First-principles data

r2SCAN+U predicts that ZnNiCo3O8 (Cm) has a density of 5.48 g/cm³ and an energy above competing phases of 182 meV/atom.
r2SCAN predicts that Ho2HgO4 (C2/m) has a volume of 15 Å³ per atom. Experimentally, Ho2HgO4 (C2/m) has a volume of 14.80 Å³/atom (diffraction).
HSE06 predicts that Tl2Ag3InTe4 (P21/m) has a calculated band gap of 0.7 eV.
r2SCAN gives ScZrC2 (R-3m) a density of 5.13 g/cm³, an energy above competing phases of 138 meV/atom, a cohesive energy of 6.90 eV/atom and a states at Fermi level of 0.48 per eV per atom.